Calculated properties

Task: estimate the r²SCAN result for In3Mo4N8 [P6_3/mmc, no. 194].
Answer: mean atomic volume 11.7 Å3/atom

Task: estimate the r²SCAN result for YRh(BO3)2 [R-3, no. 148].
Answer: mean atomic volume 10.4 Å3/atom

Task: estimate the r²SCAN result for Sr3Nb2As4 [C2/m, no. 12].
Answer: mean atomic volume 26.9 Å3/atom

Q: What does r2SCAN+U give for perovskite InCrO3?
A: The mean atomic volume is 10.5 Å3/atom.

Task: estimate the r²SCAN result for BaZrWN4 [P-1, no. 2].
Answer: mean atomic volume 16.5 Å3/atom

Q: What does r2SCAN+U give for CdMn3Ti2O8 [Imm2, no. 44]?
A: The mean atomic volume is 12.0 Å3/atom.

Q: What does r²SCAN give for Mo5Ga2 [Pmmm] (no spin)?
A: The mean atomic volume is 15.0 Å3/atom.

Q: What does r2SCAN+U give for V4O9(OH) [Aem2]?
A: The mean atomic volume is 11.9 Å3/atom.

Task: estimate the r2SCAN+rVV10 result for Ag3Ga2P3 [Pm].
Answer: mean atomic volume 19.1 Å3/atom

Task: estimate the r²SCAN result for Fe8CoRuRh6 [Pm-3m, no. 221].
Answer: mean atomic volume 13.2 Å3/atom

Q: What does r2SCAN+rVV10 give for Ti2Ni3As4 [P6_3mc, no. 186]?
A: The mean atomic volume is 15.2 Å3/atom.

Q: What does r2SCAN+rVV10 give for AuWSe3 [P2_1/m, no. 11]?
A: The mean atomic volume is 22.2 Å3/atom.

Q: What does r²SCAN give for Re3FeIr2 [P-6m2]?
A: The mean atomic volume is 14.0 Å3/atom.

Task: estimate the r²SCAN result for Cs2PtHg [Cmcm, no. 63].
Answer: mean atomic volume 37.2 Å3/atom

Task: estimate the r²SCAN result for ZrNb2Fe4Ni [R3m].
Answer: mean atomic volume 14.2 Å3/atom

Q: What does PBEsol give for arsenopyrite-type FeAsTe?
A: The mean atomic volume is 17.4 Å3/atom.

Task: estimate the r²SCAN result for Sr2Ca3O5 [P21/m].
Answer: mean atomic volume 15.1 Å3/atom

Task: estimate the r²SCAN result for ScF3 [P-3m1, no. 164].
Answer: mean atomic volume 11.9 Å3/atom
In the lab, ScF3 (Pm-3m) shows a volume of 16.15 Å³/atom (300 K, diffraction).

Task: estimate the r²SCAN result for Co2VSi [Fm-3m, no. 225].
Answer: mean atomic volume 11.2 Å3/atom

Task: estimate the r2SCAN+U result for Fe4Hf3O12 [R3m].
Answer: mean atomic volume 12.1 Å3/atom

Task: estimate the r²SCAN result for BaPt5In2 [Pnma, no. 62].
Answer: mean atomic volume 20.6 Å3/atom

Q: What does r2SCAN+rVV10 give for LaSc3S6 [P2_1/c, no. 14] (no spin)?
A: The mean atomic volume is 22.0 Å3/atom.

Task: estimate the r²SCAN result for CuFeO(AsO4) [Pnnm, no. 58].
Answer: mean atomic volume 13.3 Å3/atom

Q: What does HSE06 give for SrLa2WO7 [P2_1/c, no. 14]?
A: The mean atomic volume is 14.2 Å3/atom.

Task: estimate the r2SCAN+U+rVV10 result for V2WO7 [P2_1, no. 4].
Answer: mean atomic volume 10.8 Å3/atom

Q: What does r²SCAN give for VCoPd [I4mm] (no spin)?
A: The mean atomic volume is 12.8 Å3/atom.

Task: estimate the r2SCAN+rVV10 result for Cu2Fe2WS5 [P-1, no. 2].
Answer: mean atomic volume 17.3 Å3/atom

Task: estimate the r2SCAN+U result for RuVO4 [I4_1md, no. 109].
Answer: mean atomic volume 10.2 Å3/atom

Task: estimate the r²SCAN result for V3W2B4C3 [P-6m2, no. 187].
Answer: mean atomic volume 8.9 Å3/atom

Task: estimate the r²SCAN result for Fe4NiPt2Ga [I4/mmm, no. 139].
Answer: mean atomic volume 13.0 Å3/atom

Q: What does r2SCAN+rVV10 give for ArSe2 [R-3]?
A: The mean atomic volume is 40.7 Å3/atom.

Q: What does r2SCAN+rVV10 give for CdOI2 [Pc] (no spin)?
A: The mean atomic volume is 28.6 Å3/atom.